formula	symmetry	case	method	remark	result	experiment
monoclinic HfO2	P21/c	-	GW (G0W0 from PBEsol)	-	theoretical bandgap energy 5.77 eV	band gap = 5.7 eV (monoclinic)
Cs<sub>4</sub>RhPtF<sub>12</sub>	#164	-	DFT (PBE)	-	crystal density 4.812 g cm⁻³; average distance from each atom to its closest neighbor 2.234 angstrom; a 6.330 angstrom; c-axis length 10.52 angstrom; average nearest-neighbor distance at the 6-coordinate Rh site 1.945 angstrom	-
In<sub>2</sub>AlGaAs<sub>3</sub>Sb	#25	-	PET-MAD-S 1.6 (machine-learned potential)	-	mean atomic volume 27.0 Å^3/atom	-
CoPtNi	#44	(001) biaxial strain, ε = -1%	DFT (LDA)	-	total magnetic moment per atom 0.91 μB per atom	-
Al2AsP	R3m	-	PET-OMat-S (machine-learned potential)	-	mean atomic volume 22.2 Å^3/atom	-
YFe2O4	C2	-	DFT (r2SCAN)	-	highest spin moment of any atom 3.950 μ_B	-
PtSn	#221	-	WC	-	electronic DOS in a window of about ±0.2 eV centered on the Fermi energy 0.520 states/eV per atom; Fermi velocity averaged over the Fermi surface 7.257 10⁵ m/s	-
HfPtSSe<sub>3</sub>	-	two-dimensional crystal	hybrid DFT (HSE06)	doubtful	VBM depth below vacuum 5.96 eV	-
PtS	P42/mmc	-	GFN1-xTB (tight binding)	doubtful: it relaxed to a cell whose proportions differ from the given one's by over 8%; without LO-TO splitting	highest Γ-point phonon frequency 371 cm^-1	-
MgSnCSe	#160	ε_[11-20] = -2.4%, uniaxial	DFT (PBEsol)	-	a 3.855 angstrom; c-axis length 20.30 angstrom; crystal density 4.544 g cm⁻³; average distance from each atom to its closest neighbor 2.241 angstrom; d<sub>min</sub>(Sn–first shell) 2.016 angstrom; maximum first-shell Sn–neighbour separation r<sub>max</sub> 2.016 angstrom	-
EuSnO<sub>2</sub>Cl<sub>2</sub>	#99	-	DFT (PBEsol)	-	mean atomic volume 17.1 Å^3/atom	-
wurtzite cadmium sulfide	-	-	revTPSS	-	mean atomic volume 25.8 Å^3/atom	volume = 25.12 Å³/atom (diffraction)
Pb<sub>2</sub>FeNbO<sub>6</sub>	#123	under uniaxial strain of +2% in the [001] direction, other dimensions fixed	SevenNet-0 (machine-learned potential)	not the ground state	strain-induced change in total energy 3.298 meV/atom; tension-positive uniaxial stress 3.837 GPa	-
Co<sub>2</sub>IrNiAs<sub>2</sub>	#189	(0001) biaxial strain, ε = -2%	DFT (PBE)	-	highest spin moment of any atom 0.574 μ_B; strain-induced change in total energy 4.130 meV/atom; direction-averaged in-plane stress σ<sub>ip</sub> (positive for tension) -2.164 GPa	-
BaPbF<sub>2</sub>Cl<sub>2</sub>	#166	-	DFT (PBE)	-	effective mass of electrons 1.00 mₑ	-
Li<sub>2</sub>TaVO<sub>6</sub>	#146	-	DFT (PBEsol)	-	crystal density 5.733 g cm⁻³; average distance from each atom to its closest neighbor 1.856 angstrom; a 5.043 angstrom; c-axis length 13.48 angstrom; average nearest-neighbor distance at the 6-coordinate V site 1.899 angstrom	-